HSE06 predicts that InHfMg$_2$ [C2/m] has a volume of 21.1 Å3/atom. PBEsol predicts that PdTl$_2$Cl$_3$Br [Amm2] (-1.6% uniaxial strain parallel to [001]) has a minimum optical phonon frequency ω$_{min}$ at the Γ point (imaginary modes negative) of 33.80 cm-1, an average high-frequency dielectric constant of 4.326 and a polarization-averaged long-wavelength refractive index of 2.080. r2SCAN predicts that ZnLa$_2$BaTe$_5$ [I4/mcm] has a density of 6.143 g/cm3, an average nearest-neighbor distance ⟨d$_{NN}$⟩ of 2.941 Å, an a of 8.859 Å, a lattice parameter c of 15.41 Å and an average distance from the Te site to its first coordination shell of 2.970 Å. SCAN gives CaZn4S5 [I-4m2] an orientationally averaged effective hole mass (harmonic average) of 0.868 m0. TPSS gives ordered W$_{0.625}$Mo$_{0.375}$ [Pm] (remark: doubtful: it includes the strain energy of another functional's geometry) an E$_f$ of 0.11 eV per atom. As measured, CdS (F-43m) has a volume of 24.81 Å³/atom (diffraction). OFR2 gives zinc-blende cadmium sulfide [F$\bar{4}$3m] a volume of 25.0 Å3/atom. Hartree-Fock gives ZnCd$_2$Se$_3$ [Cm] a volume of 29.2 Å3/atom. HSE06+BSE gives TaLi$_3$Te$_4$ [P$\bar{4}$3m] a binding energy E$_b$ of the lowest-energy direct exciton of 1.115 eV and an energy of the first bright exciton of 2.000 eV.